{"formula": "TmCo₂Ga₃", "sg": "Cmcm", "xc": "DFT-PBE", "cell volume per atom [Å^3/atom]": 15.6}
{"formula": "cubic AlSb", "case": "-2.4% uniaxial strain along [110]", "experimental value": "unstrained AlSb (F-43m): volume 28.86 Å³/atom (diffraction)", "xc": "DFT-r2SCAN", "cell volume per atom [Å^3/atom]": 29.1}
{"formula": "RbKCa₂F₆", "sg": "Fm3̄m", "case": "+3% uniaxial strain along [001], other dimensions held", "xc": "DFT-r2SCAN", "CBM effective mass [m_e]": 0.54}
{"formula": "ordered Mg₀.₇₅Zn₀.₂₅O", "sg": "P4/mmm", "xc": "DFT-PBEsol", "total-energy difference E − E_R3̄m [meV/atom]": -2.46}
{"formula": "B-Ta2O5", "sg": "C2/c", "case": "at 2 GPa", "xc": "DFT-r2SCAN", "first-shell Ta bond distance (max.) [Å]": 2.147, "ΔV/V0 [%]": -1.508}
{"formula": "Na₂H₃CO₄F", "sg": "P2₁/m", "case": "-1% biaxial strain in the (010) plane", "xc": "DFT-PBEsol", "remark": "doubtful", "mh* (harmonic average over directions) [m_e]": 5.090}
{"formula": "CdZn₃S₂Se₂", "sg": "P3m1", "case": "-3.6% biaxial strain in the (0001) plane, other dimensions held", "xc": "Stillinger-Weber (force field)", "E_strained − E_unstrained [meV/atom]": 33.63, "average in-plane normal stress (+ tensile, − compressive) [GPa]": -7.436}
{"formula": "Mg₃Pd₃As₄", "sg": "P4̄3m", "xc": "DFT-PBEsol", "formation energy per atom [eV/atom]": -0.30}
{"formula": "ZnSn₂O₃", "case": "2D sheet", "xc": "DFT-PBE", "calculated lowest direct bandgap [eV]": 2.170}
{"formula": "Al₃PAsSb", "sg": "P3m1", "case": "at 8 GPa", "xc": "PBEsol+D3", "remark": "without LO-TO splitting", "highest optical phonon frequency at Γ [1/cm]": 471}
{"formula": "Ag₃CuNi₂Sn₂", "sg": "P4̄m2", "case": "+1.6% biaxial strain in the (001) plane", "xc": "DFT-PBE", "average DOS within approximately ±0.2 eV of the Fermi level [states/eV per atom]": 0.430}
{"formula": "WRuIrCo", "sg": "Pmmm", "xc": "DFT-PBE", "average DOS within approximately ±0.2 eV of the Fermi level [states/eV per atom]": 0.517, "Fermi velocity averaged over the Fermi surface [10⁵ m/s]": 4.743}